Calculated properties

NaScIrH6 (F-43m) was studied in r2SCAN, where its bulk modulus B_0 equals 67 GPa.
Within r2SCAN, AlGeO₂N (Cc, monoclinic) is found to have an E_form of -1.77 eV/atom.
ScAsTe3 (Pnma) (temperature: 600, bands: hse06, carriers: holes, doping: 19) was studied in r²SCAN's bands fitted to HSE06's (with spin-orbit coupling), where its band-gap energy of the bands employed, from HSE06 with spin-orbit coupling (SOC) equals 0.61 eV.
Within r²SCAN's bands fitted to HSE06's (with spin-orbit coupling), Pb8S11 (C2) (temperature: 300, bands: hse06, carriers: holes, doping: 19) is found to have a band-gap energy of the bands employed, from HSE06 with spin-orbit coupling (SOC) of 0.74 eV.
Within Boltzmann equation in r²SCAN+U, YNi₂ScO₇ (Imma, orthorhombic) (temperature: 300) is found to have a r2SCAN+U direction-averaged lattice thermal conductivity κ_L at 300 K of 4.08 W/m·K, a lowest directional κ_L at 300 K (r2SCAN+U, phonon BTE) of 3.69 W/m·K, a lattice thermal conductivity anisotropy κ_max/κ_min at 300 K (r2SCAN+U, BTE) of 1.21, a r2SCAN+U average phonon linewidth-to-frequency ratio at 300 K of 4.0 % and a relative contribution of phonon coherences to the lattice thermal conductivity at 300 K (BTE, r2SCAN+U) of 17.49 %.
PdAu₃Be₄ (Im3̄m, cubic) was studied in r2SCAN, where its bulk modulus B_0 equals 167 GPa.
La₂Zn₁₇ (R3̄m, rhombohedral) was studied in r2SCAN, where its average volume per atom equals 16.3 Å3/atom. In the lab, it shows a volume of 16.89 Å³/atom (diffraction).
Within r²SCAN+rVV10, Ba₁₁AlAs₉ (Iba2, orthorhombic) (temperature: 300) is found to have a relative weight of four-phonon processes in the scattering of heat-conducting phonons at 300 K (r2SCAN Boltzmann transport) of 12.6 % and a Λ at κ_cum/κ_L = 0.5 (r2SCAN phonon BTE, 300 K) of 24.5 nm.
Within HSE06, ZnSn₂O₅ (Pmn2₁, orthorhombic) is found to have a magnetic moment of 0.00 μ_B/atom.
Within r2SCAN, PdPtF6 (R-3) is found to have a crystal density of 6.58 g/cm³, a formation energy ΔE_cp relative to the most competing phases of -94 meV per atom and a cohesive energy (E_coh) of 3.41 eV/atom.
Within G₀W₀@r²SCAN, AuHg₂ (I4/mcm, tetragonal) (start: r²SCAN) is found to have a G0W0 quasiparticle lifetime of electrons 2 eV above the Fermi level of 11.9 fs, an electron IMFP at 2 eV (G0W0) of 11.7 nm, a hot-hole lifetime at 2 eV (G0W0) of 11.6 fs, a hot-hole inelastic mean free path λ_h at 2 eV from one-shot GW of 11.6 nm and an electron IMFP at 5 eV (G0W0) of 3.1 nm.
LiCr(TeO₃)₂ (P3, trigonal) was studied in r²SCAN+U, where its rigidity modulus equals 29 GPa and its tensile modulus equals 73 GPa.
chalcopyrite BeSiAs₂ (I4̄2d, tetragonal) (carriers: holes) was studied in a thermal average over PBEsol's bands (fitted to HSE06's, with spin-orbit coupling), where its hole conductivity effective mass (HSE06 bands) equals 0.403 m0.
Within r²SCAN+U, Cu₂ZnTi₂Ta₂O₁₂ (Pnn2, orthorhombic) is found to have a bulk modulus B_0 of 223 GPa.
Ge₂TeO₆ (P3̄1m, trigonal) was studied in r²SCAN+rVV10, where its average volume per atom equals 10.9 Å3/atom.
Within HSE06, RbTiO(NO₃)₃ (P2₁/c, monoclinic) is found to have a theoretical E_g (direct) of 4.39 eV and a theoretical band gap including spin-orbit coupling of 4.39 eV.